crystal & space group & case & method & remark & result & measured \\
\hline
CaIn2O4 & Fd-3m & - & DD-RSH-CAM & - & calculated lowest direct bandgap 4.995 eV & CaIn2O4 (orthorhombic, Pnma): band gap = 3.88 eV (powder, diffuse reflectance) \\
Ga$_4$NP$_2$As & Pm & - & HSE06 & - & mean atomic volume 18.4 Å^3/atom & - \\
trigonal Se & - & (10$\bar{1}$0)-plane biaxial strain: -2.25% & HSE06+D3 & without LO-TO splitting & highest-frequency Γ mode without LO–TO splitting 268 1/cm & unstrained Se (trigonal selenium, P3121): highest zone-centre phonon = 237 cm⁻¹ (single crystal, A1, Raman) \\
O1-NiO$_2$ & - & ε_[1$\bar{1}$00] = +0.8%, uniaxial & LDA & doubtful: it relaxed to a cell whose proportions differ from the given one's by over 8% & lowest zone-centre optic mode frequency (negative when imaginary) 508.9 1/cm & - \\
TiGeSi$_2$O$_8$ & Immm & - & r2SCAN+D3(BJ) & - & calculated band gap 2.16 eV & - \\
RbK3In4Pb2Sn2 & #107 & - & r2SCAN & doubtful & density of states within about 0.4 eV of the Fermi energy 0.228 states/eV per atom & - \\
Pt$_2$Al$_3$ & P$\bar{3}$m1 & - & HSE12s & - & calculated band gap 0.00 eV & - \\
CsAuICl & Cm & - & SevenNet-0 (machine-learned potential) & doubtful: it relaxed to a cell whose proportions differ from the given one's by over 8% & mean atomic volume 59.7 Å^3/atom & - \\
La2Cr2O3Se2 & I4/mmm & - & PBEsol+U & not the ground state & highest spin moment of any atom 3.780 μB & - \\
Mg$_2$Y$_3$Hf & P4/mmm & - & r2SCAN+rVV10 & doubtful: it includes the strain energy of another functional's geometry & enthalpy of formation -0.01 eV per atom & - \\
ScTi$_2$Nb$_3$Mo$_3$Ga$_3$ & Cmm2 & - & LDA & - & density of states within about 0.4 eV of the Fermi energy 0.593 states/eV per atom & - \\
NaIn$_2$I$_3$ & Immm & (010)-plane biaxial strain: -1.5% & r2SCAN & - & ε$_s$ 19.3 & - \\
Bi$_2$InSbTe$_6$ & Cm & - & LDA & - & calculated band gap 0.00 eV & - \\
CaOsPtSi$_2$ & I$\bar{4}$m2 & - & HSE06 & without LO-TO splitting & highest-frequency Γ mode without LO–TO splitting 451 1/cm & - \\
SrPt$_2$Zn$_3$ & P6/mmm & - & SevenNet-l3i5 (machine-learned potential) & - & mean atomic volume 19.1 Å^3/atom & - \\
ZrIr$_2$In & Pmmm & - & r2SCAN+SOC & - & density of states within about 0.2 eV of the Fermi energy 0.262 states/eV per atom; average band velocity magnitude at E$_F$ 7.024 10⁵ m/s & - \\